Computed values

| crystal | space group | case | theory | result | measured |
|---|---|---|---|---|---|
| Sc2RhPd | P4/mmm | - | HSE06 hybrid DFT | lowest optical phonon at the zone centre (negative if imaginary) 103.5 cm⁻¹ | - |
| MnP-type nickel germanide | - | biaxially strained by +0.8% in the (010) plane | r2SCAN+SOC | volume 13.4 Å³/atom | unstrained NiGe (Pnma): volume = 13.40 Å³/atom (diffraction) |
| HfW2C2 | Immm | - | r2SCAN meta-GGA | volume 12.8 Å³/atom | - |
| zinc-blende aluminum phosphide | F-43m | biaxially strained by -1.6% in the (111) plane | r2SCAN meta-GGA | volume 20.0 Å³/atom | - |